[HSE06@PBE] AlClO [Pmmn]: theoretical minimum direct band gap = 7.451 eV
[GGA-PBEsol] (112̄0) AlGaO₃ surface [R3m], slab thickness = 6.2 Å: electron affinity (EA) = 4.49 eV
[r²SCAN] TlAlPAs [P3m1], (11-20) surface, 12.3 Å film: VBM depth below vacuum = 4.99 eV
[GGA-PBE] Ti2HfCN2 [I4/mmm], neutral N interstitial, 30-atom cell: maximum host-atom displacement Δr_max = 0.664 Å
[HSE06@PBE] (0001) β-Ge₃N₄ surface [P6₃/m], slab thickness = 4.6 Å: theoretical minimum direct band gap = 1.504 eV
[r²SCAN] ordered MgSn₀.₅Si₀.₅O₃ [R3], Ga substituting for Sn, 1-in-4 replacement: theoretical width of the largest electronic gap close to E_F = 4.508 eV, theoretical E_LUMO − E_HOMO = 0.000 eV
[PET-OMat-S+D3(BJ) (machine-learned potential)] AuCsTe [Pmma], As substituting for Te, (001)-oriented, in-plane biaxial strain of -2.4%, 1 of 8 sites doped: ΔE_sub = 1.33 eV
[SCAN] BN [P6̄m2], two-dimensional (2D) nanosheet, 1L nanosheet: VBM depth below vacuum = 6.07 eV
[WC] InAlPAs [P3m1], (11-20) surface, 4.1 Å film (remark: doubtful: it includes the strain energy of another functional's geometry): surface energy γ = 0.58 J m-2
[MS2] BAlAsBi [R3m], (11-20) surface, 3.9 Å film: electron affinity (EA) = 3.76 eV
[GGA-PBEsol] ordered In₀.₅Ga₀.₅AlSe₃ [P1]: cell volume per atom = 25.6 Å³/atom
[GGA-PBEsol] (0001) trigonal Te surface, slab thickness = 8.0 Å (remark: doubtful): nearest-neighbor distance averaged over all atoms = 2.947 Å, separation of the closest pair of atoms = 2.947 Å
[PET-MAD-S 1.6 (machine-learned potential)] ordered In₀.₈Ga₀.₂P [Imm2]: arithmetic mean of the Voigt and Reuss shear moduli = 33.95 GPa, polycrystalline Young's modulus (Hill) = 87.04 GPa
[PET-OMat-S (machine-learned potential)] Bi₃S₆SbY₈ [P6̄m2]: largest normal-mode wavenumber at the simulation cell's Brillouin-zone center = 317.2 1/cm, ΔH_mix relative to Y₄Sb₂S₃ (P6̄m2) and Y₄Bi₂S₃ (P6̄m2) = 5.144 meV per atom
[PET-MAD-S 1.6 (machine-learned potential)] (100) Cd₂MgS₃ surface [Pmn2₁], slab thickness = 4.1 Å: surface energy γ = 0.45 J m-2
[GGA-PBEsol] ordered Sc₀.₄In₀.₂Al₀.₄N [R3̄m]: theoretical width of the largest electronic gap close to E_F = 1.353 eV, theoretical E_LUMO − E_HOMO = 1.353 eV
[r²SCAN] (110) CrNbP₂W₂ surface [P4mm], slab thickness = 6.8 Å (remark: doubtful): N(E) within ~0.2 eV of E_F = 0.534 states/eV per atom
[PBE+D3] Cl₆Cs₂Sn [I4/mmm]: theoretical energy gap = 2.68 eV; vs measured: Cl6Cs2Sn (Fm-3m): optical gap = 4.53 eV (powder, diffuse reflectance)
[GGA-PBEsol] ordered InP₀.₂₅As₀.₅Sb₀.₂₅ [Cmmm]: N(E) within ~0.4 eV of E_F = 0.488 states/eV per atom
[GGA-PBE] Pb5S3Te2 [R-3m], (11-20) surface, 8.6 Å film (remark: doubtful: it includes the strain energy of another functional's geometry): surface energy γ = 0.21 J m-2
[PW91] Al2NP [P3m1], (11-20) surface, 3.5 Å film (remark: doubtful: it includes the strain energy of another functional's geometry): surface energy γ = 0.48 J m-2
[PET-OMat-S (machine-learned potential)] W6Mo [C2/m], (110) surface, 4.3 Å film: surface energy γ = 3.22 J m-2
[r²SCAN] ordered BaZr₀.₅Ti₀.₅O₃ [Fm3̄m], N substituting for O, 1-in-24 replacement: M_tot per cell = 1 Bohr magnetons, maximum atom-resolved spin moment = 0.582 Bohr magnetons
[GGA-PBE] ZrTiNbN3 [Imm2], (010) surface, 6.6 Å film: nearest-neighbor distance averaged over all atoms = 2.126 Å, film thickness t from the outermost nuclear positions = 4.631 Å, separation of the closest pair of atoms = 2.019 Å